roquesite (CuInS₂), substitutional calcium on the indium site (Ca_In), 1 in every 8 substituted | r²SCAN | calculated maximum gap around the Fermi energy 0.558 eV | calculated ε(lowest unoccupied) − ε(highest occupied) 0.000 eV [measured: undoped CuInS2 (chalcopyrite, I-42d): band gap 1.55 eV]
tetragonal ZnAl (P4/nmm, #129) | LDA (remark: doubtful) | electronic density of states near the Fermi level (within about 0.4 eV) 0.343 states/eV per atom
Zr3InC (Pm-3m), Nb substituting for Zr, 8.33% Nb | r²SCAN (remark: doubtful: the cells may differ in a second way, such as a distortion that only some of them made, so their differences needn't come from the stated change) | average bond length at the dopant site (2 nearest neighbors) 2.234 Å
triclinic Cu₂C₃S₃ (P1̄, #2), substitutional aluminum on the carbon site (Al_C) (site 1 of 3), 1 in every 12 substituted | HSE | electronic density of states near the Fermi level (within about 0.4 eV) 0.171 states/eV per atom
Fe2CoGe (F-43m), (110) surface, 4.0 Å film | HSE | calculated Eg 0.00 eV
thortveitite-type Ca2As2O7 (C2/m), (110) surface, 5.5 Å film | HSE (remark: doubtful: the cells may differ in a second way, such as a distortion that only some of them made, so their differences needn't come from the stated change) | calculated Eg 5.49 eV
Ba₇Sr₄Ca, slab model of the (101̄0) surface, slab thickness of about 12 Å, indexed in the ordered cell, Ba atoms nearest the surface replaced with Rb | WC | workfunction 0.93 eV
In3GaSb4 (P-4m2) | SG4 | calculated ε(lowest unoccupied) − ε(highest occupied) 0.015 eV
rhombohedral MoPd₂ (R3̄m, #166), (0001) slab, film 20.2 angstroms in thickness | BLYP | electronic density of states near the Fermi level (within about 0.2 eV) 1.093 states/eV per atom
tetragonal RuRh₂Co (P4/mmm, #123), (110) slab, film 5.6 angstroms in thickness | LDA | electronic density of states near the Fermi level (within about 0.2 eV) 1.679 states/eV per atom | spin polarisation in the vicinity of the Fermi level -26.08 % | largest single-site spin moment (m_max) 1.353 Bohr magnetons
tetragonal InAl₄P₂As₃ (I4̄m2, #119), neutral antisite aluminum on the arsenic sublattice (Al_As) (next to 4 Al), 30-atom simulation cell | GGA-PBEsol (remark: doubtful: the moment doesn't fit the electron count, so bands are partly filled on this k-mesh) | net spin magnetic moment per cell 1.038 Bohr magnetons | largest single-site spin moment (m_max) 0.176 Bohr magnetons
L12 Ni₃Fe (Pm3̄m, #221) | LDA | electronic density of states near the Fermi level (within about 0.4 eV) 0.976 states/eV per atom | spin polarisation in the vicinity of the Fermi level -57.05 % | largest single-site spin moment (m_max) 2.774 Bohr magnetons [measured: ordered moment 2.97 μB (for Fe, neutron diffraction)]
fluorite-type PtAl₂ (Fm3̄m, #225), (311) slab, film 3.6 angstroms in thickness | r²SCAN | electronic density of states near the Fermi level (within about 0.2 eV) 0.645 states/eV per atom
tetragonal Li₂O (P4₂/mnm, #136), (001) slab, film 18.4 angstroms in thickness | mTASK (remark: doubtful: the result may have an error that comes from the set-up or the analysis) | calculated Eg 4.72 eV [measured: bulk Li2O (Fm-3m): band gap 8.0 eV]
tetragonal IrAu₂Zn₅ (I4/mmm, #139), (100) slab, film 6.0 angstroms in thickness | SOGGA (remark: doubtful: the cells may differ in a second way, such as a distortion that only some of them made, so their differences needn't come from the stated change) | workfunction 4.58 eV
tetragonal Ni₂ZnAl₂ (P4/mbm, #127), substitutional lithium on the zinc site (Li_Zn), dopant: Li, 12.5% | LDA | electronic density of states near the Fermi level (within about 0.4 eV) 0.275 states/eV per atom